Calculated properties

Q: What does DFT-LDA give for Cs$_{4}$SnS$_{4}$ in P-43m?
A: The calculated lowest direct bandgap is 2.329 eV.

Task: estimate the DFT (PBEsol) result for Al2NP in R3m (remark: without LO-TO splitting).
Answer: highest phonon wavenumber at q = 0 (without LO–TO splitting) 639 cm^-1

Q: What does GFN1-xTB (tight binding) give for SiGe in I-4m2?
A: The volume is 18 Å³/atom.

Q: What does DFT (PBEsol) give for anti-Ruddlesden–Popper Ca$_{4}$Bi$_{2}$O (-1.5% uniaxial strain along [001])?
A: The cell length a is 4.714 Å, the lattice constant c is 16.12 Å, the mass density is 5.511 g/cm3, the mean NN distance is 2.662 Å, the shortest Bi–neighbor distance in the first coordination shell is 3.172 Å and the longest Bi bond length in the first coordination shell is 3.350 Å.
In experiments on unstrained Ca4Bi2O (I4/mmm), a = 4.719 Å.

Task: estimate the Stillinger-Weber (force field) result for HgZn$_{2}$SeTe$_{2}$ in P3m1 (at 4 GPa) (remark: without LO-TO splitting).
Answer: highest phonon wavenumber at q = 0 (without LO–TO splitting) 321 cm^-1

Q: What does DFT (PBE) give for Y2Sc5N7 in R-3m (remark: doubtful: it includes the strain energy of another functional's geometry)?
A: The E$_{form}$ is -1.8 eV/atom.

Task: estimate the DFT (PBEsol) result for a sheet of SnHgSeTe (+0.75% biaxial strain in its plane).
Answer: mean NN distance 2.763 Å, out-of-plane distance between the outermost atoms 4.952 Å, shortest Te–neighbor distance in the first coordination shell 2.718 Å and longest Te bond length in the first coordination shell 2.718 Å

Q: What does DFT (PBEsol) give for ordered Ta$_{0.2}$Nb$_{0.8}$C in C2/m (-1.5% uniaxial strain along [010])?
A: The mean density of states in a window of roughly ±0.2 eV centred on E$_{F}$ is 0.345 states/eV per atom, the energy relative to the unstrained structure is 3.694 meV atom⁻¹ and the longitudinal stress in uniaxial tension (+) or compression (−) is -7.316 GPa.

Task: estimate the DFT-LDA result for TiGe in Fm-3m (on the lattice of ZrGe).
Answer: single-crystal elastic constant C44 12.13 GPa, VRH Poisson's ratio 0.330, longitudinal sound velocity v$_{l}$ (polycrystalline) 4.168 km s⁻¹, polycrystalline shear wave velocity 2.100 km s⁻¹ and elastic-constant Debye temperature T$_{D}$ 261.4 K

Q: What does DFT-LDA give for Mn$_{3}$FeSi$_{4}$ in R3 (+4.5% shear strain between [0001] and [11-20])?
A: The calculated VBM–CBM gap is 0.0 eV.

Q: What does DFT (PBE) give for TiNb$_{2}$N$_{3}$ in I4/mmm (+1% uniaxial strain along [110])?
A: The volume is 10 Å³/atom.

Task: estimate the DFT-LDA result for TiWO$_{5}$ in Amm2 (-0.8% uniaxial strain along [010]).
Answer: longest W bond length in the first coordination shell 2.002 Å and average transverse strain 0.247 %

Task: estimate the revPBE result for ordered Ta$_{0.5}$Nb$_{0.5}$C in P-6.
Answer: mean density of states in a window of roughly ±0.4 eV centred on E$_{F}$ 0.547 states/eV per atom

Q: What does DFT (PBE) give for Mg2GeHgO4 in R3m, No. 160?
A: The E$_{form}$ is -1.6 eV/atom.

Q: What does SevenNet-0 (machine-learned potential) give for ordered In$_{0.5}$Al$_{0.5}$Sb in P3m1 (+2.4% biaxial strain in the (0001) plane) (remark: without LO-TO splitting)?
A: The highest phonon wavenumber at q = 0 (without LO–TO splitting) is 262 cm^-1.

Q: What does PET-OMat-S (machine-learned potential) give for W$_{3}$TaSi$_{8}$ in Immm?
A: The lowest optical-branch frequency at the BZ center (negative for an imaginary mode) is 142.6 cm^-1.

Task: estimate the DFT-LDA result for CeCu3GaAl in P2/m, No. 10 (remark: doubtful).
Answer: mean density of states in a window of roughly ±0.2 eV centred on E$_{F}$ 1.001 states/eV per atom

Task: estimate the DFT (PBEsol) result for W$_{3}$MoCrN$_{5}$ in P3m1 (+1% uniaxial strain along [0001]).
Answer: mean density of states in a window of roughly ±0.2 eV centred on E$_{F}$ 0.634 states/eV per atom, spin polarisation in the vicinity of the Fermi level 11.52 %, energy relative to the unstrained structure 1.882 meV atom⁻¹ and longitudinal stress in uniaxial tension (+) or compression (−) 6.760 GPa

Task: estimate the MS2 result for a 2D slab of ordered MoSe$_{1.75}$S$_{0.25}$.
Answer: harmonic average of the effective mass of holes over crystal directions 0.621 m_e

Q: What does PBE+D3(BJ) give for ZrTe$_{2}$O$_{8}$ in P-3m1 (remark: without LO-TO splitting)?
A: The highest phonon wavenumber at q = 0 (without LO–TO splitting) is 940 cm^-1.

Task: estimate the DFT (PBE) result for hexagonal diamond (carbon) (+1% biaxial strain in the (0001) plane).
Answer: volume 6 Å³/atom
As measured, unstrained C (P63/mmc) has a volume of 5.56 Å³/atom (diffraction).

Q: What does DFT (PBEsol) give for ordered Mg$_{0.375}$Zn$_{0.625}$S$_{0.875}$Se$_{0.125}$ in P3m1 (-2% biaxial strain in the (11-20) plane)?
A: The energy relative to the unstrained structure is 5.856 meV atom⁻¹ and the average in-plane normal stress (+ tensile, − compressive) is -2.133 GPa.

Q: What does DFT (PBEsol) give for AgNa$_{4}$Cl$_{5}$ in Immm (-3% biaxial strain in the (001) plane)?
A: The calculated VBM–CBM gap is 2.5 eV.

Q: What does DFT (PBE) give for ordered ZnSe$_{0.5}$Te$_{0.5}$ in P3m1 (at 8 GPa)?
A: The calculated VBM–CBM gap is 0.8 eV.
In experiments on ZnSe0.5Te0.5 (alloy, F-43m) at ambient pressure, the band gap is 2.3 eV.

Q: What does DFT (PBE) give for CdSnSeTe in R3m?
A: The cell length a is 4.328 Å, the lattice constant c is 20.89 Å, the mass density is 6.433 g/cm3 and the mean NN distance is 2.987 Å.

Q: What does PET-OMat-S (machine-learned potential) give for CuCrTe$_{2}$ in P-3m1 (remark: without LO-TO splitting)?
A: The highest phonon wavenumber at q = 0 (without LO–TO splitting) is 184 cm^-1.

Q: What does PET-OMAD-S (machine-learned potential) give for sodium bismuth sulfide (NaBiS$_{2}$) in P-6m2 (remark: without LO-TO splitting)?
A: The highest phonon wavenumber at q = 0 (without LO–TO splitting) is 342 cm^-1.

Q: What does DFT (PBEsol) give for CuV$_{2}$S$_{4}$ in Fd-3m (at 4.5 GPa)?
A: The mean density of states in a window of roughly ±0.4 eV centred on E$_{F}$ is 0.758 states/eV per atom and the largest local spin magnetic moment μ$_{spin}$ is 0.000 Bohr magnetons.

Q: What does DFT (PBEsol) give for Li7NbO6 in R3 (+1% biaxial strain in the (0001) plane)?
A: The cell length a is 5.576 Å, the lattice constant c is 14.43 Å, the mass density is 3.045 g/cm3, the mean NN distance is 1.932 Å, the shortest Nb–neighbor distance in the first coordination shell is 1.982 Å and the longest Nb bond length in the first coordination shell is 2.035 Å.

Q: What does HSE06@PBE give for HfZr3Se8 in P-43m (at 0.5 GPa)?
A: The calculated VBM–CBM gap is 1.5 eV.

Task: estimate the TPSS result for ordered Hf$_{0.25}$Ti$_{0.75}$ in Pmmm.
Answer: mean density of states in a window of roughly ±0.2 eV centred on E$_{F}$ 1.649 states/eV per atom and avg. Fermi velocity v$_{F}$ 2.693 10⁵ m/s

Task: estimate the DFT (PBE) result for B2 TiAu (remark: without LO-TO splitting).
Answer: highest phonon wavenumber at q = 0 (without LO–TO splitting) 126 cm^-1